Computed values

1. ordered Mg₀.₅Zn₀.₅O in P3m1, uniaxial strain ε = -1.5% along [11-20]: rigid-ion Morse (force field) energy relative to the unstrained cell 0.798 meV/atom, uniaxial stress, positive in tension -1.454 GPa
2. Li2Ag3MnF8 in P1: PBE+U largest spin moment on one atom 3.850 μB
3. wurtzite CdTe: Stillinger-Weber (force field) elastic constant C44 18.21 GPa, Poisson's ratio (Hill average) 0.298, longitudinal speed of sound in a polycrystal 3.436 km/s, transverse speed of sound in a polycrystal 1.844 km/s, elastic Debye temperature 189.3 K [observed: CdTe (zincblende, F-43m): Poisson's ratio = 0.41, longitudinal speed of sound = 3.4 km/s (300 K), transverse speed of sound = 1.7 km/s (300 K), Debye temperature = 160 K (calorimetric, low-temperature limit)]
4. ordered In₀.₈Al₀.₂As in Cm, uniaxial strain ε = +1.5% along [010]: WC calculated band gap 0.00 eV
5. AgCu₂Ge in F-43m, at 6 GPa: PET-OMat-S (machine-learned potential) volume 14.0 Å³/atom
6. AgCrO2 in C2/m, -0.75% biaxial strain in the (010) plane: PBEsol volume 11.4 Å³/atom [observed: unstrained AgCrO2 (R-3m): volume = 11.90 Å³/atom (diffraction)]
7. Ta₂O₅ in Cmmm: RPBE calculated band gap 2.08 eV [observed: Ta2O5 (phase not stated): band gap = 3.9 eV]
8. ZrNiSi₄ in P2/c: PBEsol density 5.048 g/cm³, mean distance to the nearest neighbour 2.422 Å, lattice constant a 4.891 Å, lattice constant b 8.442 Å, lattice constant c 4.780 Å, β of the conventional cell 119.0 °
9. InAs in P6₃mc, constrained to the InP lattice: PBE0 calculated band gap 1.87 eV [observed: InAs (wurtzite, P63mc): band gap = 0.44 eV (nanostructure, 300 K, polarized photocurrent spectroscopy)]
10. FeSi in F-43m: PBEsol calculated band gap 0.00 eV [observed: FeSi (cubic): band gap = 0.06 eV (approximate, at or below 100 K; gap disappears on warming)]
11. PbHg₂STe₂ in P3m1: r2SCAN (remark: without LO-TO splitting) highest zone-center phonon 162 cm-1
12. HfRe₂ in P6₃/mmc, +1.5% isotropic strain within the (0001) plane: rev-vdW-DF2 calculated band gap 0.00 eV [observed: unstrained HfRe2 (C14, P63/mmc): band gap = 0 eV (a metal, no gap)]
13. ordered Hf₀.₂₅Zr₀.₂₅Ti₀.₅O₂ in Pm: PBEsol calculated band gap 2.79 eV
14. ordered Mg₀.₅Zn₀.₅Se in Cm, uniaxial strain ε = -1.2% along [001]: PET-OMat-S (machine-learned potential) volume 25.2 Å³/atom
15. Ta₃WN₄ in Imm2, (010) plane strained biaxially by +2%, remaining dimensions unchanged: PBEsol density of states within about 0.2 eV of the Fermi level 0.293 states/eV per atom, energy relative to the unstrained cell 21.62 meV/atom, mean in-plane stress, positive in tension 15.91 GPa
16. Tl₂CdSe₂O₆ in R-3m: PBE (remark: doubtful) electron effective mass 1.04 m_e
17. Hf₂ZrNbSi₄ in Pmmm, at 12 GPa: PBE volume 15.9 Å³/atom
18. AuBr, 2D slab, in-plane uniaxial ε = +1.5%, ⊥ shortest lattice translation: WC electron affinity 3.25 eV
19. SnSe in Cmcm, uniaxial strain ε = -1% along [100]: rVV10 volume 28.1 Å³/atom [observed: unstrained SnSe (Fm-3m): volume = 27.27 Å³/atom (diffraction)]
20. CaSnS2 in R-3m: rSCAN volume 24.1 Å³/atom
21. AgCuBr₂ in R-3m: PET-OMat-S (machine-learned potential) formation energy -0.30 eV/atom
22. HfNb₄C₂N₃ in R3m, at 4 GPa: PBEsol density of states within about 0.2 eV of the Fermi level 0.322 states/eV per atom
23. L12 MnNi3 in Pm-3m: PBEsol volume 10.8 Å³/atom [observed: volume = 11.60 Å³/atom (diffraction)]
24. ordered Cd₀.₅Zn₀.₅Se₀.₅Te₀.₅ in R3m, (10-10) plane strained biaxially by +2.4%, remaining dimensions unchanged: HSE06 (remark: doubtful: the step to a band edge, which was taken from another method's bands, may not hold here) calculated smallest direct gap 0.711 eV
25. ScN in P6₃/mmc, +0.75% isotropic strain within the (0001) plane: optB88-vdW volume 13.6 Å³/atom [observed: unstrained ScN (Fm-3m): volume = 11.46 Å³/atom (diffraction)]
26. Sc2AlN3 in Immm, -0.5% biaxial strain in the (001) plane: PBE calculated smallest direct gap 1.557 eV
27. hexagonal MoP, +2.4% isotropic strain within the (0001) plane: r2SCAN density of states within about 0.2 eV of the Fermi level 0.424 states/eV per atom, mean Fermi velocity 5.833 10⁵ m/s
28. CoPd in P-6m2: PBE magnetic moment 1.14 μB/atom [observed: CoPd (Fm-3m): saturation moment per atom = 1.16 μB (extrapolated to 0 K and infinite field, magnetic induction)]
29. K2SbNbO6 in Pm, +1.5% shear strain between [100] and [010]: r²SCAN+rVV10 calculated smallest direct gap 2.174 eV
30. MgHg2SeTe2 in P3m1: PBE bulk modulus 36 GPa
31. WFe in Cmmm, [001] axis strained by +2%, remaining dimensions unchanged: revPBE magnetic moment 0.00 μB/atom
32. TiNbO₄ in I-4m2: PBE calculated band gap 0.00 eV